{"compound": "ZnCN2", "space_group": "I-42d, no. 122", "method": "HSE06", "computed lowest direct bandgap [eV]": 5.30}
{"compound": "BaMg2Bi2", "space_group": "P-3m1, no. 164", "method": "HSE06", "computed lowest direct bandgap [eV]": 1.06}
{"compound": "Tl2MoCl6", "space_group": "I4/mmm, no. 139", "method": "r2SCAN", "computed lowest direct bandgap [eV]": 0.38}
{"compound": "Ba8Mn8O21", "space_group": "Pm, no. 6", "method": "HSE06", "computed lowest direct bandgap [eV]": 2.54}
{"compound": "Ba2CaI6", "space_group": "P21/c", "method": "r2SCAN", "computed lowest direct bandgap [eV]": 4.29}
{"compound": "monoclinic Cu2GeS3", "space_group": "Cc, no. 9", "method": "HSE06", "computed lowest direct bandgap [eV]": 1.24, "experiment": "band gap 1.65 eV (powder, 295 K, quantum-efficiency edge)"}
{"compound": "HfSn2O6", "space_group": "P42/mnm, no. 136", "method": "HSE06", "computed lowest direct bandgap [eV]": 4.15, "computed electronic band gap Eg with SOC included [eV]": 4.15}
{"compound": "Te2O5", "space_group": "P21, no. 4", "method": "HSE06", "computed lowest direct bandgap [eV]": 3.50}
{"compound": "KCl", "method": "HSE06", "computed lowest direct bandgap [eV]": 6.50, "experiment": "band gap 8.69 eV (ambient conditions)"}
{"compound": "Li6Zr2O7", "space_group": "C2/c, no. 15", "method": "HSE06", "computed lowest direct bandgap [eV]": 5.80, "crystal density [g cm⁻³]": 3.60, "energy above the lowest-energy combination of other phases [meV/atom]": -14}
{"compound": "BaCa2Ti2O7", "space_group": "I4/mmm, no. 139", "method": "HSE06", "computed lowest direct bandgap [eV]": 3.54}
{"compound": "monoclinic Na3YCl6", "method": "HSE06", "computed lowest direct bandgap [eV]": 6.66, "computed electronic band gap Eg with SOC included [eV]": 6.64}
{"compound": "PbNbF6", "space_group": "C2/m, no. 12", "method": "HSE06", "computed lowest direct bandgap [eV]": 2.31}
{"compound": "CaZrN2", "space_group": "I41/amd, no. 141", "method": "HSE06", "computed lowest direct bandgap [eV]": 0.94}
{"compound": "Li3OBr", "space_group": "P63/mmc, no. 194", "method": "HSE06", "computed lowest direct bandgap [eV]": 3.15}
{"compound": "Ag2SnTeSe2", "space_group": "Cmc21, no. 36", "method": "HSE06", "computed lowest direct bandgap [eV]": 0.75, "computed electronic band gap Eg with SOC included [eV]": 0.62}
{"compound": "Ag2CuAsSe4", "space_group": "I-42m, no. 121", "method": "HSE06", "computed lowest direct bandgap [eV]": 0.05, "computed electronic band gap Eg with SOC included [eV]": 0.00}
{"compound": "spinel Lu2MnSe4", "method": "r2SCAN", "computed lowest direct bandgap [eV]": 1.68}
{"compound": "β-NaGaO2", "method": "HSE06", "computed lowest direct bandgap [eV]": 4.66}
{"compound": "HfWO4", "space_group": "Cmmm, no. 65", "method": "HSE06", "computed lowest direct bandgap [eV]": 0.73}
{"compound": "cubic pyrochlore Ca2Ta2O7", "method": "HSE06", "computed lowest direct bandgap [eV]": 3.79, "computed electronic band gap Eg with SOC included [eV]": 3.75}
{"compound": "InSbTe3", "space_group": "R3m, no. 160", "method": "HSE06", "computed lowest direct bandgap [eV]": 0.87, "computed electronic band gap Eg with SOC included [eV]": 0.15}
{"compound": "SrPrMgRuO6", "space_group": "Pc, no. 7", "method": "HSE06", "remark": "4f levels left out", "computed lowest direct bandgap [eV]": 2.59, "computed electronic band gap Eg with SOC included [eV]": 2.46}
{"compound": "LiCaN", "space_group": "Pnma, no. 62", "method": "HSE06", "computed lowest direct bandgap [eV]": 2.40}
{"compound": "Bi6O8S", "space_group": "R-3, no. 148", "method": "HSE06", "computed lowest direct bandgap [eV]": 3.18}
{"compound": "alpha-LiGaO2", "space_group": "R-3m", "method": "HSE06", "computed lowest direct bandgap [eV]": 6.12, "experiment": "LiGaO2 (Pna21): band gap 5.6 eV (powder, optical band gap)"}
{"compound": "Ca3C3Br2", "space_group": "Cmcm, no. 63", "method": "HSE06", "computed lowest direct bandgap [eV]": 2.05}
{"compound": "NaZn2GaTe4", "space_group": "I-42m, no. 121", "method": "HSE06", "computed lowest direct bandgap [eV]": 1.98}
{"compound": "CsLaCdTe3", "space_group": "Cmcm, no. 63", "method": "HSE06", "computed lowest direct bandgap [eV]": 2.46}
{"compound": "BaSr2(PO4)2", "space_group": "R-3m, no. 166", "method": "HSE06", "computed lowest direct bandgap [eV]": 7.50, "crystal density [g cm⁻³]": 4.78, "energy above the lowest-energy combination of other phases [meV/atom]": 13}
{"compound": "Bi2MnTe4", "space_group": "R-3m, no. 166", "method": "HSE06", "computed lowest direct bandgap [eV]": 1.19, "experiment": "band gap 0.17 eV (single crystal, 30 K, infrared interband onset)"}
{"compound": "ordered ZnSnSb0.5P1.5", "space_group": "C2, no. 5", "method": "HSE06", "computed lowest direct bandgap [eV]": 1.05, "crystal density [g cm⁻³]": 4.89, "energy above the lowest-energy combination of other phases [meV/atom]": 34}